LDA run on intermetallic BaCu2Ga (space group R-3m, no. 166) finished: enthalpy of formation = -0.2 eV per atom
HSE06 run on MgZn4Se3Te2 (space group R3m, no. 160) (remark: without LO-TO splitting) finished: highest Γ-point phonon frequency = 311 cm^-1
r2SCAN run on M'-YTaO4, +1% biaxial strain in the (100) plane finished: atomic volume = 12 Å3/atom [measured: unstrained YTaO4 (P2/c): volume = 12.25 Å³/atom (diffraction)]
r2SCAN run on K3ClBr2 (space group P-3m1, no. 164) finished: atomic volume = 34 Å3/atom
PBEsol run on CaAgSb (calcium silver antimonide) (space group P63mc, no. 186) (remark: doubtful: the gap is so narrow that the bands may be crossed or inverted) finished: calculated bandgap = 0.0 eV
PBEsol run on BaLaCuSe4 (barium lanthanum copper selenide) (space group I4mm, no. 107) finished: bulk modulus K = 65 GPa
r2SCAN run on intermetallic Y2ZnIn (space group Fm-3m, no. 225), +1.5% biaxial strain in the (110) plane finished: lowest q = 0 optical phonon frequency ν_opt (minus sign if imaginary) = 98.97 cm^-1
HSE06 run on InSbO2 (space group R-3m, no. 166) finished: density of electronic states g(E) within roughly 0.2 eV on either side of the Fermi level = 0.136 states/eV per atom